formula, space group, case, functional, remark, vacuum work function [eV], experiment
hexagonal CuAuO2, P6_3/mmc, "(10-10) surface, t_film = 10.3 Å", GGA-PBEsol, -, 5.84, -
tetragonal BaAu2Si, I4_1/amd, "(110) surface, t_film = 9.4 Å", WC, -, 3.11, -
Ti4Ir3, -, "(10-10)-oriented film, about 13 Å thick, with niobium in place of the outermost titanium", r²SCAN, -, 3.83, -
Hf3Se, I-4, "(100) surface, 10.8 Å film", HSE, -, 3.25, -
tetragonal TaPd, P4/nmm, "(110) surface, t_film = 11.6 Å", GGA-PBEsol, -, 4.68, -
SrMgLaIn, -, "(110)-oriented film, about 14 Å thick, with cadmium in place of the outermost indium", r²SCAN, -, 3.02, -
MnP-type IrSi, Pnma, "(110) surface, 8.4 Å film", r2SCAN+D3(BJ), -, 4.92, IrSi (Pnma): work function = 5.08 eV (photoemission in UHV)
hexagonal Co3Ni, P6_3/mmc, "(10-10) surface, t_film = 8.5 Å", LDA, -, 5.00, -
CrPdAs, Pnma, "(001) surface, 11.3 Å film", r²SCAN, -, 4.50, -
CaScSe2, R-3m, "(10-10) surface, 3.4 Å film", GGA-PBEsol, -, 4.03, -
tetragonal TaNi2Al3, P4/mmm, "(110) surface, t_film = 6.1 Å", WC, -, 4.39, -
CrIr3, Pm-3m, "(111) surface, 6.5 Å film", r2SCAN+SOC, doubtful, 5.15, -
TiCoAl2, -, "(11-20)-oriented film, ca. 8 Å thick, in the ordered crystal's own setting, outermost Al sites occupied by Ga", GGA-PBEsol, -, 3.87, -
LaIrGe2, -, "(001)-oriented film, thickness t ≈ 9 Å", HSE, -, 4.13, -
trigonal RuRh2Ga3, P-3m1, "(10-10) surface, t_film = 11.0 Å", HSE, -, 4.48, -
tetragonal HfZrMo, I4mm, "(100) surface, t_film = 8.4 Å", r²SCAN, -, 3.29, -
tetragonal Sc2HfGa, P4/mmm, "(110) surface, t_film = 4.5 Å", HSE, -, 3.65, -
monoclinic Ba8AuIn2, C2/m, "(001) surface, t_film = 22.7 Å", GGA-PBEsol, "doubtful: the cells may differ in a second way, such as a distortion that only some of them made, so their differences needn't come from the stated change", 2.20, -
trigonal Fe3Co2Ni, P3m1, "(11-20) surface, t_film = 7.3 Å", r²SCAN, not the ground state, 4.12, -
tetragonal ordered Mg1.5Zn0.5Au, P4/mmm, "(110) surface, t_film = 11.7 Å", MVS, -, 4.08, -
tetragonal Au2Cu2SnBi, I4mm, "(100) surface, t_film = 8.4 Å", HSE, -, 4.34, -
Ti3W4, Fmm2, "(010) surface, 11.3 Å film", r2SCAN+rVV10, -, 4.76, -
tetragonal Mg3Zn2In, P4/mmm, "(110) surface, t_film = 4.6 Å", PBEsol+D3, -, 3.94, -
tetragonal WCoNi2, I4/mmm, "(100) surface, t_film = 3.5 Å", HSE03, "doubtful: the cells may be in different spin or electronic states, so their differences needn't come from the stated change", 4.80, -